Calculated properties

SrLa3Al2Ir2O12 (space group R-3)
functional: r2SCAN
net spin moment: 0.05 μB per atom

Cu2ZnSnTe2Se2 (space group C2)
functional: r2SCAN+rVV10
density: 5.92 g cm⁻³
energy relative to competing phases: 36 meV per atom
cohesive energy per atom: 3.32 eV per atom

LiAlSi2As4 (space group I-4), start: r²SCAN
functional: G0W0@r2SCAN
minimum direct G0W0 band gap (r2SCAN starting point): 2.04 eV
E_g,dir − E_g (G0W0 on r2SCAN): 0.00 eV

Y4Hf5N10(001) slab (space group C2/m)
functional: r2SCAN
surface formation energy: 1.43 J/m^2

MgZn2In4Al3SnSbN12 (space group P1)
functional: r2SCAN+rVV10
rigidity modulus: 75 GPa

L12 ytterbium trialuminide
functional: PBEsol
bulk modulus B: 76 GPa
measured: bulk modulus = 91.3 GPa (polycrystal, 295 K, resonant ultrasound spectroscopy)

olivine-type Cd2GeO4 (space group Pnma)
functional: HSE06
computed lowest direct bandgap: 2.80 eV
computed band gap with SOC: 2.79 eV
measured: band gap = 3.15 eV (indirect)

PbTcO3 (space group P31c)
functional: r2SCAN
heat of formation: -1.47 eV per atom

Hf3RhB5 (space group Cmcm)
functional: r2SCAN
remark: the magnetic order is undecided
net spin moment: 0.04 μB per atom

Sc4Ta2N7(110) slab (space group I4/mmm)
functional: r2SCAN+rVV10
surface formation energy: 1.49 J/m^2

Ba6ZnSnO2 (space group Imm2)
functional: r2SCAN
net spin moment: 0.00 μB per atom

Tl3VO4 (space group I-42m)
functional: r2SCAN
heat of formation: -1.59 eV per atom

Ba4VN4 (space group P-1)
functional: r2SCAN
net spin moment: 0.00 μB per atom

TaVMo2B4 (space group Pm)
functional: r2SCAN
density: 9.48 g cm⁻³
energy relative to competing phases: 14 meV per atom
cohesive energy per atom: 6.79 eV per atom
DOS at E_F: 0.40 per eV per atom

Cu2W4O11Te2 (space group Cmcm), neutral oxygen monovacancy, O-rich growth conditions
functional: r2SCAN
energy of formation: 4.42 eV

KScO2(10-14) slab (space group R-3m)
functional: HSE06, as a correction to r2SCAN
HSE06 ionization potential of the most stable surface: 4.93 eV
E_vac − E_C (HSE06): -0.44 eV

Li4Bi3SbSe8 (space group R-3m)
functional: r2SCAN
r2SCAN-calculated ε_inf: 10.94

SrGe2O5 (space group Cmce)
functional: HSE06
net spin moment: 0.00 μB per atom

Fe35Ga2Al7Si26 (space group R-3)
functional: r2SCAN
density: 6.87 g cm⁻³
energy relative to competing phases: 23 meV per atom
DOS at E_F: 0.26 per eV per atom

Al2PI2Br (space group I-4), tellurium-for-iodine substitution
functional: the study of a defect (r2SCAN, against HSE06's band edges)
E_f(defect) at E_F = (E_V + E_C)/2 for the most favorable chemical potentials: 0.67 eV

Ti5Os2O2 (space group P4/mmm), (001) surface
functional: RPBE
adsorption energy of atomic hydrogen at the GGA-RPBE level: 0.26 eV

InAl4 (space group P-3), (0001) surface
functional: the study of adsorption in HSE06 (starting from r2SCAN's structures)
O adsorption energy (HSE06): 0.79 eV

Zr2ZnN (space group C2/m)
functional: LDA
bulk modulus B: 131 GPa

ThB4O8 (space group Pnma)
functional: HSE06
computed lowest direct bandgap: 6.89 eV
density: 5.64 g cm⁻³
energy relative to competing phases: -6 meV per atom

NiRuP (space group F-43m), (110) surface, no spin
functional: r2SCAN
surface formation energy: 1.98 J/m^2

Pd5AgSe (space group P4/mmm)
functional: r2SCAN
bulk modulus B: 147 GPa

Ni3Pt8Be (space group P-3m1)
functional: r2SCAN
average volume per atom: 13.9 Å^3/atom

zinc-blende BeS (space group F-43m)
functional: r2SCAN
average volume per atom: 14.4 Å^3/atom

RbHf2NbN4 (space group P63mc)
functional: r2SCAN
net spin moment: 0.00 μB per atom

NiV2O6 (space group Pbam)
functional: r2SCAN+U
average volume per atom: 12.3 Å^3/atom
measured: NiV2O6 (P-1): volume = 10.88 Å³/atom (diffraction)

LiGdHg7Cd7Te8Se8 (space group P1)
functional: HSEsol
maximum local magnetic moment: 7.01 μ_B
saturation magnetisation μ_0M_s: 0.08 T

AcNiF6 (space group P-1)
functional: r2SCAN+U
maximum local magnetic moment: 0.92 μ_B
saturation magnetisation μ_0M_s: 0.00 T
lowest energy among non-FM spin configurations, referenced to FM: -1 meV per magnetic atom